First-principles data

Task: estimate the r²SCAN result for La2AuIn8 (space group P4/mmm, No. 123).
Answer: In 5s orbital occupancy per atom 1.2, DOS-weighted average of E − EF over occupied In 5s states -5.35 eV, In 5p orbital occupancy per atom 1.8 and DOS-weighted average of E − EF over occupied In 5p states -2.94 eV

Q: What does r²SCAN give for YPd2Ge2 (space group I4/mmm, No. 139)?
A: The Fermi-level DOS projected onto Y 4d orbitals (per eV per Y atom) is 0.70, the Fermi-level DOS projected onto Pd 4d orbitals (per eV per Pd atom) is 0.35, the Fermi-level DOS projected onto Ge 4s orbitals (per eV per Ge atom) is 0.046 and the Fermi-level DOS projected onto Ge 4p orbitals (per eV per Ge atom) is 0.35.

Q: What does r²SCAN give for YbIrO3 (space group Cmcm, No. 63)?
A: The Yb-projected spin moment magnitude from a calculation with spin-orbit coupling is 0.62 Bohr magnetons, the Ir-projected spin moment magnitude from a calculation with spin-orbit coupling is 0.11 Bohr magnetons and the net μ_spin (SOC) is 0.85 μB per formula unit.

Q: What does GW (G0W0@r²SCAN) give for CuAu-ordered InGaP2 (space group P-4m2, No. 115)?
A: The calculated min. direct gap is 1.84 eV, the QP weight at the VBM is 0.77, the CBM quasiparticle weight Z is 0.79, the calculated electronic band gap Eg with SOC included is 1.81 eV and the calculated min. direct gap (incl. SOC) is 1.81 eV.
When Ga0.5In0.5P (alloy, F-43m) is measured, the band gap is 1.98 eV. When InGaP2 (alloy, F-43m) is measured, the band gap is 1.9 eV (295 K).